Computed values

PBEsol run on In5Al3P7As in #8 finished: cell parameter a = 8.119 Å, unit cell dimension b = 8.132 Å, lattice parameter c = 12.18 Å, angle between the a and c axes of the conventional cell = 109.4 deg
PET-MAD-S 1.6 (machine-learned potential) run on Pb3S2Se (0 1 0) in #71, 9.0 Å thick layer finished: surface energy γ = 0.32 J/m²
rigid-ion Morse (force field) run on cubic BaTiO3 in Pm-3m finished: volume per atom = 12.8 Å³ per atom [experimental value: volume = 12.87 Å³/atom (diffraction)]
r²SCAN run on tetragonal ZrO2 (1 0 0), 9.0 Å thick layer (remark: doubtful: it includes the strain energy of another functional's geometry) finished: surface energy γ = 1.62 J/m² [experimental value: ZrO2 (tetragonal, P42/nmc): mean surface energy = 0.9 J/m² (powder, nanostructure, surface enthalpy, nanocrystalline, area from XRD crystallite size, oxide melt solution calorimetry)]